DFT results

Task: estimate the evGW0@r2SCAN result for neutral gallium on the aluminum site (Ga$_\text{Al}$) (site 1 of 3) in YGaAl$_{6}$N$_{8}$ in P$\bar{4}$2m (32-atom cell).
Answer: computed widest gap near the Fermi level 4.042 eV and computed gap between filled and empty levels 4.042 eV

Task: estimate the PBEsol result for the (100) surface of Cs$_{2}$N$_{3}$Br in P4/mbm (6.3 Å film).
Answer: electron affinity 1.15 eV

Q: What does HSE06 give for the (110) surface of Ca5RhPd4 in P4/mmm (9.9 Å film)?
A: The work function is 3.00 eV.

Q: What does PBEsol give for a neutral missing sulfur atom (v$_\text{S}$) in La$_{3}$Se$_{2}$S in P$\bar{3}$m1 (24-atom cell, from the pure elements)?
A: The formation energy is 4.93 eV.

Q: What does PET-OMAD-S (machine-learned potential) give for BeCu$_{2}$Cl$_{4}$ in I$\bar{4}$2m?
A: The elastic constant C44 is 20.57 GPa, the Poisson's ratio (Hill average) is 0.328, the longitudinal speed of sound in a polycrystal is 3.877 km/s, the transverse speed of sound in a polycrystal is 1.960 km/s and the elastic Debye temperature is 243.5 K.

Q: What does DD-r2SCANH give for a neutral missing tin atom (v$_\text{Sn}$) in MgGa$_{2}$SnO$_{6}$ in P$\bar{3}$m1 (40-atom cell) (remark: doubtful: the moment doesn't fit the electron count, so bands are partly filled on this k-mesh)?
A: The computed widest gap near the Fermi level is 1.504 eV, the computed gap between filled and empty levels is 0.000 eV, the net spin moment of the cell is 3.5 μB and the largest spin moment on one atom is 0.507 μB.

Q: What does BEEF-vdW give for the (010) facet of barytocalcite BaCaC₂O₆ (thickness t = 10.4 Å)?
A: The ionization potential is 6.32 eV.

Task: estimate the r2SCAN+D3(BJ)-ATM+SOC result for the (010) surface of Sc$_{3}$InN$_{4}$ in Pmmn (11.3 Å film).
Answer: surface energy 1.42 J/m2

Q: What does mBEEF give for the (100) surface of BaAg$_{2}$SnS$_{2}$Se$_{2}$ in C2 (8.2 Å film)?
A: The computed smallest direct gap is 1.545 eV.

Q: What does PBEsol give for Sr$_{4}$O$_{2}$TeSe in Amm2?
A: The volume is 26.3 Å³/atom.

Q: What does r2SCAN+rVV10 give for the (010) surface of LaCo2Zn5 in Immm (3.6 Å film) (remark: doubtful)?
A: The density of states within about 0.2 eV of the Fermi level is 0.684 states/eV per atom.

Q: What does PET-OMat-S (machine-learned potential) give for CaSn$_{2}$Se$_{3}$ in C2/m (remark: without LO-TO splitting)?
A: The highest zone-center phonon is 175 cm-1.

Task: estimate the TASK result for the (100) surface of PbSnS2 in Pmmn (6.2 Å film).
Answer: work function 3.41 eV
Measurements on Sn0.5Pb0.5S (alloy, orthorhombic layered (SnS type), Pnma) find a work function of 4.2 eV (film, (100) face, UPS).

Task: estimate the PBEsol result for CsRb3Pb4Br12 in Im-3m.
Answer: formation energy -1.36 eV/atom

Task: estimate the r2SCAN+D3(BJ) result for a 2D sheet of InSbTe$_{3}$ in Pnma (2 layers).
Answer: electron effective mass 0.32 m_e

Task: estimate the PET-OMat-S (machine-learned potential) result for a neutral missing copper atom (v$_\text{Cu}$) (next to 4 Cu and 4 Pt) in Ba$_{2}$Pt$_{5}$Cu$_{5}$ in Pmmm (24-atom cell, from the pure elements).
Answer: formation energy 1.25 eV

Q: What does PBEsol give for the (110) surface of ScZrZn$_{2}$ in Fm$\bar{3}$m (9.3 Å film)?
A: The computed band gap is 0.00 eV.

Q: What does LDA give for a scandium atom occupying a tin lattice site (Sc$_\text{Sn}$) in ilmenite-type zinc metastannate in R$\bar{3}$ (25% Sc)?
A: The net spin moment of the cell is 0.998 μB and the largest spin moment on one atom is 0.116 μB.

Q: What does rev-vdW-DF2 give for a sulfur atom occupying a boron lattice site (S$_\text{B}$) in hafnium diboride (HfB$_{2}$) in P$\bar{3}$m1 (1 in 36)?
A: The density of states within about 0.4 eV of the Fermi level is 0.178 states/eV per atom.

Q: What does LDA give for the (010) surface of In$_{2}$AlNP$_{2}$ in Imm2 (7.9 Å film) (remark: doubtful: it includes the strain energy of another functional's geometry)?
A: The surface energy is 0.95 J/m2.

Task: estimate the PET-OMat-S+D3(BJ) (machine-learned potential) result for MgHgZn$_{2}$Se$_{4}$ in I$\bar{4}$2m.
Answer: volume 25.0 Å³/atom

Task: estimate the PBEsol result for Rb2LiCrI6 in P-3m1 (remark: without LO-TO splitting).
Answer: highest zone-center phonon 275 cm-1

Task: estimate the LDA result for a 2D sheet of SnGeS$_{3}$ in P2$_{1}$/c (1 layer).
Answer: computed smallest direct gap 1.883 eV
When bulk SnGeS3 (P21/c) is measured, the band gap is 2.23 eV.

Q: What does SOGGA give for the (10$\bar{1}$0) surface of LuAgSn in P6$_{3}$mc (8.0 Å film)?
A: The density of states within about 0.2 eV of the Fermi level is 0.606 states/eV per atom.

Q: What does HSE06 give for the (001) surface of trinickel aluminide (Ni$_{3}$Al) in Pmmn (4.3 Å film)?
A: The density of states within about 0.2 eV of the Fermi level is 0.616 states/eV per atom.

Task: estimate the HSE06 result for a cadmium atom occupying an aluminum lattice site (Cd$_\text{Al}$) (site 2 of 5) in Ga$_{3}$Al$_{5}$As$_{8}$ in Pm (1 in 10).
Answer: computed widest gap near the Fermi level 1.670 eV and computed gap between filled and empty levels 0.000 eV

Q: What does HSE06 give for the (110) surface of Zr3Fe in P4/mmm (4.5 Å film) (remark: doubtful)?
A: The magnetic moment is 0.00 μB/atom.

Q: What does r2SCAN+rVV10 give for an oxygen atom occupying a nitrogen lattice site (O$_\text{N}$) (site 3 of 5) in Hf$_{3}$Nb$_{4}$C$_{2}$N$_{5}$ in P1 (1 in 10) (remark: doubtful: the cells may differ in a second way, such as a distortion that only some of them made, so their differences needn't come from the stated change)?
A: The density of states within about 0.4 eV of the Fermi level is 0.280 states/eV per atom.

Q: What does r2SCAN give for the (010) surface of TaPt$_{2}$Se$_{3}$Te$_{3}$ in Cm (7.7 Å film)?
A: The mean distance to the nearest neighbour is 2.488 Å, the distance between the film's outermost nuclei is 7.149 Å and the shortest distance between two atoms is 2.365 Å.

Task: estimate the MACE-MPA-0 (machine-learned potential) result for BeCu3S4 in P-43m.
Answer: formation energy -0.37 eV/atom

Q: What does r2SCAN+D3(BJ)-ATM give for neutral lanthanum on the aluminum site (La$_\text{Al}$) (4-fold site) in LaPd$_{2}$Al$_{2}$ in P4/nmm (30-atom cell)?
A: The density of states within about 0.4 eV of the Fermi level is 0.652 states/eV per atom.

Q: What does HSE06 give for TiRuRhZn in P4mm?
A: The density of states within about 0.2 eV of the Fermi level is 0.364 states/eV per atom and the mean Fermi velocity is 5.604 10⁵ m/s.